1. Fe4Co3 intermetallic (space group I4/mmm): PBEsol+DMFT long-time d-shell moment in the paramagnet (maximum over sites) 2.272 μ_B, maximum short-time (τ = 0) d-shell moment 2.591 μ_B
2. cobalt lithium silicide Co2LiSi (space group Fm-3m), using the Co2FeSi cell parameters: BEEF-vdW bulk modulus K 114 GPa
3. Ge3SeTe2 (space group I4/mmm): MGGAC median photon energy of the optical transitions 1.464 eV
4. Mo3S3SeTe2 (space group Cm): TM (remark: doubtful: it includes the strain energy of another functional's geometry) formation energy per atom -0.71 eV atom⁻¹
5. potassium bismuth fluoride KBiF6 (space group R-3): N12 min. optical phonon freq. at Γ (imag. as negative) 66.85 cm^-1, average electronic part of the relative permittivity 2.167, isotropically averaged refractive index n(λ → ∞) 1.472, birefringence (ne − no) 0.020
6. Au3Cu3P2S8 (space group P1): HSE06 cell volume per atom 20.3 Å3/atom
7. strontium titanium oxide SrTi3O7 (space group P21/m), [100] axis strained by +2%, remaining dimensions unchanged: evGW0@r²SCAN computed E_gap 4.87 eV
8. β-Li3N (space group P63/mmc), shear strain of +1.5% between the [11-20] and [1-100] directions: BLYP electron band mass 0.39 mₑ
9. NbTa2W8 intermetallic (space group C2/m): PET-MAD-S 1.6 (machine-learned potential) cell volume per atom 16.5 Å3/atom
10. MgIn2Se4 (space group Fd-3m): LDA computed lowest direct band-gap energy E_dir 0.737 eV
11. scandium bismuth oxide ScBiO4 (space group Cmmm), +0.5% biaxial strain parallel to (010): HSE06 computed lowest direct band-gap energy E_dir 1.781 eV, median photon energy of the optical transitions 8.505 eV, strain-induced change in total energy 0.780 meV atom⁻¹, half-trace of the in-plane stress tensor (compression negative) 2.373 GPa
12. C2H18CdN2O12S2 (space group P-1), +1.6% biaxial strain parallel to (001): HSE06+D3 cell volume per atom 9.0 Å3/atom; vs experiment: unstrained C2H18CdN2O12S2 (P-1): volume = 9.09 Å³/atom (293 K, diffraction)
13. CaHfSiGeO7 (space group P1): HSE06 density 5.082 g/cm3, average distance from each atom to its closest neighbor 1.762 Å, cell parameter a 4.770 Å, b lattice parameter 5.564 Å, lattice parameter c 5.561 Å, mean Hf-site bond distance (CN = 6) 2.073 Å
14. Mn4Ru8SbAs3 (space group Pm-3m), ε_[001] = -1.5%, uniaxial: PBEsol density of electronic states g(E) within roughly 0.4 eV on either side of the Fermi level 0.613 states/eV per atom, near-EF spin polarization 73.80 %, largest local magnetic moment (spin contribution) 3.398 μ_B, strain-induced change in total energy 2.237 meV atom⁻¹, uniaxial stress (tension positive) -3.510 GPa
15. MnPt4Cd3 intermetallic (space group Pmmm): PBEsol (remark: without LO-TO splitting) highest phonon wavenumber at q = 0 (without LO–TO splitting) 210 cm^-1
16. lanthanum cobalt silicide LaCoSi2 (space group Cmcm): PBEsol+DMFT long-time d-shell moment in the paramagnet (maximum over sites) 0.130 μ_B, maximum short-time (τ = 0) d-shell moment 1.366 μ_B, quasiparticle mass enhancement factor m*/mb 1.208
17. Hg2SnS2Te (space group I4/mmm): PBEsol formation energy per atom -0.10 eV atom⁻¹
18. titanium tin selenide Ti2SnSe6 (space group C2/m): BEEF-vdW cell volume per atom 26.8 Å3/atom
19. SrMoAsO2 (space group P4/mmm): r²SCAN+rVV10 computed E_gap 0.00 eV
20. V5ReRu4 intermetallic (space group P4/mmm): MACE-MPA-0 (machine-learned potential) min. optical phonon freq. at Γ (imag. as negative) 63.51 cm^-1
21. BeAg2GeO4 (space group I-4): SevenNet-0 (machine-learned potential) (remark: without LO-TO splitting) highest phonon wavenumber at q = 0 (without LO–TO splitting) 750 cm^-1
22. HgCd3S3Te (space group R3m): HSE06 computed lowest direct band-gap energy E_dir 0.220 eV
23. NaAuTe2 (space group C2/m): WC (remark: doubtful: it relaxed to a cell whose proportions differ from the given one's by over 8%) density of electronic states g(E) within roughly 0.2 eV on either side of the Fermi level 0.228 states/eV per atom, average Fermi velocity 7.410 10⁵ m/s
24. YHf2Al4 intermetallic (space group I4/mmm), -0.8% biaxial strain parallel to (001): BEEF-vdW cell volume per atom 20.0 Å3/atom
25. Co6PtPd (space group P4/mmm), +1.2% uniaxial strain along [110]: PBEsol ⟨ε⊥⟩ -0.331 %
26. cobalt nitride Co2N (space group P-31m): MACE-MPA-0 (machine-learned potential) formation energy per atom 0.07 eV atom⁻¹
27. FeIr3 intermetallic (space group Pm-3m): r²SCAN (remark: not the ground state; doubtful) cell volume per atom 13.3 Å3/atom
28. hafnium vanadium oxide HfV3O6 (space group R-3), -2.4% biaxial strain parallel to (0001): WC computed lowest direct band-gap energy E_dir 1.208 eV
29. Al4Pb intermetallic (space group P-3m1): r²SCAN density of electronic states g(E) within roughly 0.2 eV on either side of the Fermi level 0.429 states/eV per atom
30. Pt3Co3Al2 intermetallic (space group Pmmm): HSE06 computed E_gap 0.00 eV
31. B20 CrGe (space group P213), spins tetrahedral: optB86b-vdW density of electronic states g(E) within roughly 0.2 eV on either side of the Fermi level 1.244 states/eV per atom, largest local magnetic moment (spin contribution) 0.573 μ_B, relative energy (ferromagnetic start = 0) 16.39 meV per Cr atom
32. ZrNbGaC (space group P-6m2): PBEsol min. optical phonon freq. at Γ (imag. as negative) 76.69 cm^-1